monoclinic naphthalene (C10H8) (P21/c, #14) by HSE06+D3(BJ) → computed lowest direct band-gap energy E_dir 4.059 eV; vs measured: band gap 5.0 eV (lower end of the quoted range of measured gaps)
orthorhombic Cu3Co4Ni5 (Pmm2, #25) by AM05 → total magnetic moment per atom 0.79 μB per atom
trigonal Hf4SnS7Se3 (P3m1, #156), +2.4% [11-20] uniaxial strain by PET-OMat-S+D3(BJ) (machine-learned potential) → strain energy 4.754 meV/atom, uniaxial stress (tension positive) 2.767 GPa
hexagonal CrSn2 (P6222, #180), (0001)-plane biaxial strain: +1.5% by DFT (PBEsol) → lattice parameter along the a axis 5.314 Å, lattice constant c 7.369 Å, D_calc 8.000 g cm⁻³, average nearest-neighbor distance 2.883 Å, shortest Sn nearest-neighbour distance 2.883 Å, maximum distance from Sn to its first-shell neighbors 3.171 Å
monoclinic LaAuSe2 (Pc, #7) by revM06 → computed lowest direct band-gap energy E_dir 4.281 eV
hexagonal Ba2PdNiSb2 (P-6m2, #187), (0001)-plane biaxial strain: +1.2% by MACE-MPA-0 (machine-learned potential) → strain energy 3.305 meV/atom, average of the two in-plane principal stresses (tension taken as positive) 1.475 GPa
tetragonal Sc2HfAs3 (I4/mmm, #139) by DFT-LDA → computed VBM–CBM gap 0.00 eV
tetragonal CoPt4Ge3 (I4/mmm, #139) by PET-OMat-S (machine-learned potential) → formation enthalpy -0.14 eV/atom
tetragonal B7NSb6 (I-4m2, #119) by r2SCAN meta-GGA → DOS near EF (about ±0.4 eV) 0.060 states/eV per atom
rhombohedral CB4Cl6O (R3m, #160), at a pressure of 1.5 GPa by r²SCAN+D3(BJ) (remark: without LO-TO splitting) → ω_max(Γ) 2207 cm^-1
tetragonal potassium thioarsenate (K3AsS4) (I-42m, #121) by LAK (remark: doubtful: it includes the strain energy of another functional's geometry) → formation enthalpy -0.98 eV/atom
trigonal NiAg2Al3 (P3m1, #156), lattice parameters set to NiAg2In3 values by r2SCAN meta-GGA → DOS near EF (about ±0.2 eV) 0.407 states/eV per atom
orthorhombic Ta2Si2CGe3 (Cmm2, #35) by HSE06 hybrid DFT → DOS near EF (about ±0.2 eV) 0.308 states/eV per atom
LaPt4ZnGa2 (R-3m) by vdW-DF2 → formation enthalpy -0.75 eV/atom
hexagonal ordered GaTe0.5Se0.5 (P-6m2, #187) by rev-vdW-DF2 (remark: doubtful: the gap is so narrow that the bands may be inverted) → electron effective mass 0.08 m_e
FeCl3, sheet by HSEsol (remark: not the ground state; doubtful: this k-mesh is coarse for a metal) → ionization potential 8.63 eV